* Pd₄AuCuSn₄ [Pm, no. 6]: hybrid DFT (HSE06) volume 18.9 Å³ per atom
* VCr₇ [I4/mmm, no. 139], at 4 GPa: r2SCAN+rVV10 volume 11.3 Å³ per atom
* W3S4Se2 [P3m1]: r2SCAN+D3(BJ) volume 19.3 Å³ per atom
* cubic palladium diselenide: r2SCAN+SOC volume 20.2 Å³ per atom [lab value: PdSe2 (Pbca): volume 21.20 Å³/atom (diffraction)]
* BeGa₂Te₄ [I4̄, no. 82], +2% biaxial strain in the (001) plane: DFT-PBEsol volume 28.4 Å³ per atom
* Au5Al [P4/mmm], +0.8% biaxial strain in the (001) plane: MS0 volume 16.6 Å³ per atom
* ordered Ga₀.₅Al₀.₅P₀.₂₅As₀.₇₅ [P3m1, no. 156]: PET-OMAD-S (machine-learned potential) volume 22.2 Å³ per atom
* ordered Mg₀.₅Cd₀.₅H₂F₄ [F222, no. 22]: SevenNet-0+D3(BJ) (machine-learned potential) volume 9.3 Å³ per atom
* Co₂InBi₂ [P2₁/m, no. 11]: DFT-PBEsol volume 19.6 Å³ per atom
* C₁₀H₅FN₂ [P1̄, no. 2]: r2SCAN+D3(BJ) volume 11.0 Å³ per atom [lab value: volume 11.77 Å³/atom (293 K, diffraction)]
* ordered Hf₀.₅Zr₀.₅V₃Ge₂ [Amm2, no. 38]: DFT-PBEsol volume 15.0 Å³ per atom
* Rb₂SBr₄ [I4/mmm, no. 139]: HSEsol volume 36.6 Å³ per atom